Calculated properties

With HSE12s, we obtain for tetragonal Cu₂ScYO₂Se₂ (space group P4mm, tetragonal) a theoretical E_gap of 2.38 eV.
Calculations on rhombohedral GaIrRuCr (space group R3m, rhombohedral) with HSE06 (remark: doubtful) yield a theoretical E_gap of 0.27 eV.
With SCAN, we obtain for wolframite-type WMgO₄ (space group P2/c, monoclinic) a theoretical E_gap of 3.73 eV. As measured, it has a band gap of 4.06 eV (wolframite, direct, optical absorption).
With HSE06@PBE, we obtain for orthorhombic AlGa₅P₂As₄ (space group Pmm2, orthorhombic) (+5.4% [010]/[001] shear strain) a theoretical E_gap of 1.49 eV.
Calculations on inverse Heusler CoFe₂Ge (-2% (110) biaxial strain) with PBEsol+DMFT yield a theoretical E_gap of 0.00 eV.
Calculations on ilmenite TiNiO₃ ([0001] axis strained uniaxially by +2%) with r²SCANh (remark: doubtful: the run may have ended in a false, metastable or unconverged electronic or spin state) yield a theoretical E_gap of 3.69 eV.
With HSE06, we obtain for Mg2C (space group Fm-3m) (-2.25% biaxial strain in the (001) plane) a theoretical E_gap of 1.36 eV.
With r²SCAN+D3(BJ), we obtain for orthorhombic PF₃ (space group Ama2, orthorhombic) (4 GPa) a theoretical E_gap of 6.09 eV.
With DD-r²SCANH, we obtain for orthorhombic CrFCl₂ (space group Immm, orthorhombic) (+1% (001) biaxial strain) a theoretical E_gap of 4.18 eV.
With HSE12, we obtain for orthorhombic FeZr₂Hf₄As₂ (space group Amm2, orthorhombic) ([010] axis strained uniaxially by -1%) a theoretical E_gap of 0.00 eV.
Calculations on monoclinic Ni₂Pt₅Co₂Pd (space group P2/m, monoclinic) ([100] axis strained uniaxially by +1%) with vdW-DF2 yield a theoretical E_gap of 0.00 eV.
With DD-RSH-CAM, we obtain for C6HF2N3O6 (space group C2) (at 1.5 GPa) a theoretical E_gap of 6.08 eV.
With LDA, we obtain for orthorhombic Pt₅Co₃ (space group Cmmm, orthorhombic) (FM spin arrangement) a theoretical E_gap of 0.00 eV.
With MS-PBEl, we obtain for CaCdCu4O6 (space group Pmm2) (+1% biaxial strain in the (001) plane) a theoretical E_gap of 0.00 eV.
Calculations on rhombohedral Al₅W (space group R32, rhombohedral) (under biaxial strain of +2% in the (10-10) plane, other dimensions fixed) with OFR2 yield a theoretical E_gap of 0.00 eV.
Calculations on tetragonal PtTa₂ (space group I4/mcm, tetragonal) with HSEsol yield a theoretical E_gap of 0.00 eV.
With r²SCAN, we obtain for tetragonal Y₄CuAg₃Te₈ (space group P-4, tetragonal) (keeping the Ag₃CuIn₄Te₈ lattice) a theoretical E_gap of 1.53 eV.
Calculations on TiNiAl2 (space group P4/mmm) with HSE06 yield a theoretical E_gap of 0.00 eV.
Calculations on rhombohedral Pt₂PdSi₄ (space group R-3m, rhombohedral) with HSE06 yield a theoretical E_gap of 0.00 eV.
Calculations on VSe (space group P63/mmc) (+1.6% uniaxial strain along [1-100]) with HSE06 (remark: not the ground state; doubtful) yield a theoretical E_gap of 1.13 eV.
With HSEsol, we obtain for trigonal Ga₃B₃As₄P₂ (space group P3m1, trigonal) a theoretical E_gap of 0.79 eV.
Calculations on InGa5B2P8 (space group R3m) (-1.6% uniaxial strain along [0001]) with r²SCAN yield a theoretical E_gap of 0.23 eV.
Calculations on orthorhombic SnHf₃ (space group Cmcm, orthorhombic) with WC yield a theoretical E_gap of 0.00 eV.
With HSE06, we obtain for orthorhombic Zn₄SSe₃ (space group Pmm2, orthorhombic) a theoretical E_gap of 2.48 eV.
Calculations on AgAu2Pb (space group Cmc21) (-1.5% biaxial strain in the (100) plane) with N12 yield a theoretical E_gap of 0.00 eV.
Calculations on SrCuNi2F8 (space group Cmmm) with HSE06 yield a theoretical E_gap of 4.31 eV.
With PBEsol, we obtain for orthorhombic AlCu₆Ti₅ (space group Immm, orthorhombic) (-0.8% (010) biaxial strain) a theoretical E_gap of 0.00 eV.
With HSE06, we obtain for r-BN (space group R3m, rhombohedral) a theoretical E_gap of 5.42 eV. Experimentally, it has an optical gap of 5.95 eV (3-layer polytype, 8 K, micro-photoluminescence).
With DD-RSH-CAM, we obtain for FrAg2CuTe2 (space group C2/m) a theoretical E_gap of 3.57 eV.
Calculations on YCu2AlGa (space group I4mm) (at 5 GPa) with PBEsol yield a theoretical E_gap of 0.00 eV.
With HSE06, we obtain for trigonal RhScBaO₆ (space group P-31c, trigonal) (-3% (0001) biaxial strain) a theoretical E_gap of 0.00 eV.
Calculations on orthorhombic In₂Co (space group Fddd, orthorhombic) ([001] axis strained uniaxially by +0.75%) with HSE06 yield a theoretical E_gap of 0.00 eV.